Computed values

wurtzite ZnS / DFT-PBEsol / Tr(κ<sub>L</sub>)/3 at 300 K: 41.30 W m⁻¹ K⁻¹ / κ<sub>L</sub> perpendicular to c at 300 K: 40.75 W m⁻¹ K⁻¹ / phonon thermal conductivity along the c-axis at 300 K: 42.41 W m⁻¹ K⁻¹ / Tr(κ<sub>L</sub>)/3 at 300 K with zero isotopic mass variance: 47.07 W m⁻¹ K⁻¹ [observed: ZnS (F-43m): thermal conductivity = 27 W/(m K) (300 K); ZnS (phase not stated): thermal conductivity = 0.26 W/(cm K) (300 K); ZnS (wurtzite, P63mc): thermal conductivity = 27 W/(m K) (in the basal plane)]